{"formula": "Na₂PdC₂", "sg": "P3̄m1", "case": "biaxial ε∥ = -2%, (0001) plane", "xc": "GGA-PBEsol", "lattice parameter a [angstrom]": 4.370, "unit-cell parameter c [angstrom]": 5.221, "crystal density [g/cm³]": 3.393, "nearest-neighbor distance averaged over all atoms [angstrom]": 1.932, "shortest Pd nearest-neighbour distance [angstrom]": 1.976, "longest center-to-vertex distance in the Pd coordination polyhedron [angstrom]": 1.976, "measured": "unstrained Na2PdC2 (P-3m1): a = 4.464 Å (powder diffraction)"}
{"formula": "double perovskite Ba₂NiWO₆", "case": "strained +4.5% in shear between [110] and [001]", "xc": "GGA-PBEsol", "largest local spin magnetic moment μ_spin [μ_B]": 1.590, "elastic strain energy [meV per atom]": 7.080, "σ_shear [GPa]": 3.904, "measured": "unstrained Ba2NiWO6 (perovskite, Fm-3m): ordered moment 2.3 μB (for Ni, neutron diffraction)"}
{"formula": "TiReSi", "sg": "P6̄2m", "xc": "SevenNet-l3i5 (machine-learned potential)", "V/N [Å³ per atom]": 14.5}
{"formula": "ordered TaAs₀.₅P₀.₅", "sg": "Imm2", "case": "biaxial ε∥ = -0.5%, (001) plane", "xc": "PET-OMat-S (machine-learned potential)", "V/N [Å³ per atom]": 16.7}
{"formula": "tetragonal W₅Si₃", "case": "+2% strain applied along the [001] axis", "xc": "GGA-PBEsol", "V/N [Å³ per atom]": 14.3}
{"formula": "ordered WS₁.₅Se₀.₅", "sg": "R3m", "xc": "LDA", "remark": "doubtful: it includes the strain energy of another functional's geometry", "ΔEf [eV/atom]": -0.95}
{"formula": "KBr", "sg": "Fm3̄m", "case": "at the lattice parameters of RbBr", "xc": "GGA-PBEsol", "calculated minimum vertical band gap [eV]": 4.031, "measured": "unstrained KBr (NaCl structure, Fm-3m): band gap 7.5 eV (approximate value)"}
{"formula": "MoP", "sg": "P-6m2", "case": "-0.8% uniaxial strain along [0001]", "xc": "optB88-vdW", "D(E) averaged from about 0.2 eV below to about 0.2 eV above EF [states/eV per atom]": 0.422, "⟨vF⟩ [10⁵ m/s]": 5.803, "elastic strain energy [meV per atom]": 1.150, "uniaxial stress (tension positive) [GPa]": -3.069}
{"formula": "InGaAlP₃", "sg": "P3m1", "xc": "PET-OMat-S (machine-learned potential)", "elastic tensor component C44 [GPa]": 33.65, "VRH Poisson's ratio": 0.262, "HV (empirical estimate) [GPa]": 5.995, "speed of sound (longitudinal, polycrystalline) [km/s]": 5.754, "S-wave velocity of the polycrystalline material [km/s]": 3.268, "Debye temperature from elastic wave velocities [K]": 382.2}
{"formula": "InGa₅PAs₅", "sg": "Cm", "case": "biaxial ε∥ = +3%, (010) plane", "xc": "GGA-PBE", "lattice parameter a [angstrom]": 15.63, "unit-cell parameter b [angstrom]": 4.017, "unit-cell parameter c [angstrom]": 10.04, "crystal density [g/cm³]": 4.760, "nearest-neighbor distance averaged over all atoms [angstrom]": 2.508, "shortest P nearest-neighbour distance [angstrom]": 2.446}
{"formula": "TaNbAsP", "sg": "Imm2", "case": "-2.4% (100) biaxial strain, out-of-plane dimension fixed", "xc": "GGA-PBEsol", "elastic strain energy [meV per atom]": 28.22, "average in-plane stress (σxx + σyy)/2 (tensile > 0) [GPa]": -11.91}
{"formula": "BaSr₂Nb₃O₉", "sg": "P4/mmm", "xc": "GGA-PBEsol", "ΔEf [eV/atom]": -2.97}
{"formula": "NaZn₂Ge₂", "sg": "I4/mmm", "case": "+1% strain applied along the [001] axis", "xc": "GGA-PBEsol", "average strain perpendicular to the loading direction [%]": -0.241}
{"formula": "Sc₇YN₈", "sg": "Cmmm", "xc": "LDA", "V/N [Å³ per atom]": 11.3}
{"formula": "Cs₂PbSe₃", "sg": "C2/m", "xc": "WC", "calculated band gap Eg [eV]": 0.93}
{"formula": "MnFeGaAs", "sg": "P2₁", "case": "biaxial ε∥ = +1.5%, (010) plane", "xc": "LDA", "D(E) averaged from about 0.2 eV below to about 0.2 eV above EF [states/eV per atom]": 0.672, "spin polarisation of the electronic states near the Fermi level [%]": -57.83, "largest local spin magnetic moment μ_spin [μ_B]": 2.126, "elastic strain energy [meV per atom]": 5.184, "average in-plane stress (σxx + σyy)/2 (tensile > 0) [GPa]": 4.177}
{"formula": "B2 W₀.₅Mo₀.₅", "case": "CsCl-type input structure", "xc": "GGA-PBEsol", "ΔEf [eV/atom]": -0.01}
{"formula": "ordered In₀.₅Al₀.₅N", "sg": "P3m1", "xc": "GGA-PBEsol", "conduction-band effective mass [mₑ]": 0.14}
{"formula": "TaSi₂", "sg": "P6₂22", "case": "at the lattice parameters of TaGe₂", "xc": "GGA-PBEsol", "nearest-neighbor distance averaged over all atoms [angstrom]": 2.642, "average nearest-neighbor distance at the 10-coordinate Si site [angstrom]": 2.772}
{"formula": "ordered TiTe₁.₅S₀.₅", "case": "isolated sheet, +1.5% in-plane biaxial strain", "xc": "PET-OMat-S (machine-learned potential)", "elastic strain energy [meV per atom]": 3.784, "average in-plane stress (tensile positive) [N/m]": 1.042}
{"formula": "Zr₄Co₇Ge₆", "sg": "Im3̄m", "case": "-0.5% strain applied along the [110] axis", "xc": "PET-OMAD-S (machine-learned potential)", "V/N [Å³ per atom]": 13.8}
{"formula": "perovskite KNiF₃", "case": "biaxial ε∥ = -0.75%, (001) plane", "xc": "r²SCAN", "remark": "not the ground state", "calculated band gap Eg [eV]": 2.30, "measured": "unstrained KNiF3 (cubic perovskite, Pm-3m): band gap 6.2 eV (approximate value)"}
{"formula": "LaCuGa2", "sg": "Cmmm", "case": "at 9 GPa", "xc": "GGA-PBEsol", "V/N [Å³ per atom]": 18.1}
{"formula": "Zr₁₂MnCoTe₄", "sg": "P6̄2m", "case": "biaxial ε∥ = +1%, (0001) plane", "xc": "SevenNet-0 (machine-learned potential)", "elastic strain energy [meV per atom]": 1.820, "average in-plane stress (σxx + σyy)/2 (tensile > 0) [GPa]": 1.345}